First-principles data

Within LDA, LuPtP [P-6m2] is found to have a cell volume per atom of 17.4 Å^3/atom. CdHg3STe3 [Amm2] (+0.8% biaxial strain in the (001) plane) was studied in PBEsol, where its cell volume per atom equals 32.1 Å^3/atom. Rb2AuI [No. 166] was studied in PBEsol, where its cell volume per atom equals 44.6 Å^3/atom. Within PBEsol, HgZn2S3 [No. 5] is found to have a cell volume per atom of 19.2 Å^3/atom. When LaScO3 (Pnma) is measured, the volume is 13.31 Å³/atom (diffraction). LaScO3 [No. 161] was studied in r2SCAN, where its cell volume per atom equals 13.3 Å^3/atom. Ta2Nb2GeSi [P4mm] was studied in AM05, where its cell volume per atom equals 16.3 Å^3/atom. In2AlAs3 [No. 8] was studied in rev-vdW-DF2, where its cell volume per atom equals 22.6 Å^3/atom. K2CdBr2Cl2 [C2/m] (-2.25% biaxial strain in the (001) plane) was studied in r2SCAN, where its cell volume per atom equals 29.9 Å^3/atom. ordered Mg0.4Zn0.2Cd0.4S0.4Te0.6 [No. 8] was studied in r2SCAN, where its cell volume per atom equals 28.7 Å^3/atom. Al5N2PAs2 [No. 160] (under 8 GPa) was studied in PBEsol, where its cell volume per atom equals 15.7 Å^3/atom. In the lab, Zn4La (Cmcm) shows a volume of 20.01 Å³/atom (296 K, diffraction). Within vdW-DF-C09, Zn4La [No. 139] is found to have a cell volume per atom of 17.8 Å^3/atom. Ba2PtGa [No. 160] was studied in HSE06, where its cell volume per atom equals 39.1 Å^3/atom. NiAl4 [No. 139] was studied in PBEsol, where its cell volume per atom equals 14.4 Å^3/atom. LaAg2Ga2 [I4/mmm] was studied in PET-OMat-S (machine-learned potential), where its cell volume per atom equals 21.5 Å^3/atom. Within r2SCAN, CuGaSn [Fmmm] is found to have a cell volume per atom of 17.9 Å^3/atom. MgPdCuGa [No. 216] was studied in PBEsol, where its cell volume per atom equals 14.3 Å^3/atom. Within LAK, ScTa2Ru3 [No. 123] is found to have a cell volume per atom of 16.6 Å^3/atom. Within PBEsol, YAgAuIn [No. 119] is found to have a cell volume per atom of 20.3 Å^3/atom. zinc-blende GaSb [F-43m] was studied in BLYP, where its cell volume per atom equals 32.5 Å^3/atom. RbLiZnO2 [No. 119] was studied in rMS-RPBEl, where its cell volume per atom equals 15.1 Å^3/atom. Mg3ZnO4 [P3m1] (-2% uniaxial strain along [0001]) was studied in r2SCAN, where its cell volume per atom equals 11.7 Å^3/atom. Measurements on ZrTe (P-6m2) find a volume of 23.63 Å³/atom (diffraction). Within optB88-vdW, ZrTe [P4/nmm] is found to have a cell volume per atom of 26.6 Å^3/atom. VGe [No. 198] was studied in MACE-MPA-0 (machine-learned potential), where its cell volume per atom equals 14.3 Å^3/atom. Within HSE06, Sr2BaGa [No. 99] is found to have a cell volume per atom of 44.8 Å^3/atom.